First-principles data

compound  symmetry  case  theory  result  experimental value
ordered CdSe₀.₂Te₀.₈ (11-20)  R3m  thickness t = 6.8 Å  PET-OMat-S+D3(BJ) (machine-learned potential)  specific surface energy 0.4 J/m2  -
B2 CsCl (110)  -  thickness t = 23.0 Å  HSE06@PBE  calculated direct gap E_g,dir 5.696 eV  bulk CsCl (Pm-3m): band gap = 8.3 eV
B1 AgBr  -  -  DFT-PBEsol  calculated largest gap near E_F 0.520 eV; calculated HOMO-LUMO energy gap ΔE_HL 0.520 eV  band gap = 2.7 eV (rock-salt)
tin silicide (SnSi₂)  I-4m2  -  RPBE  calculated direct gap E_g,dir 0.381 eV  -
Co-Pt-Al compound CoPtAl₂  P4/mmm  Pd_Pt center, 12.5% Pd substitution  DFT-PBE  DOS within ~0.4 eV of E_F 0.392 states/eV per atom; spin polarization ratio near the Fermi energy 6.26 %; total magnetic moment per cell 6.14 μB; maximum site-projected spin moment 0.796 μB  -
B1 SrS  -  -  DFT-r2SCAN  volume 28 Å^3/atom  volume = 27.27 Å³/atom (diffraction)
monoclinic Cr₃S₄ (001)  -  thickness t = 16.2 Å  PW91  net magnetization 1.2 Bohr magnetons per atom  -
scandium ruthenium carbide (Sc₃RuC₄)  Immm  (100) surface, thickness t = 6.6 Å  DFT-r2SCAN  specific surface energy 2.2 J/m2  -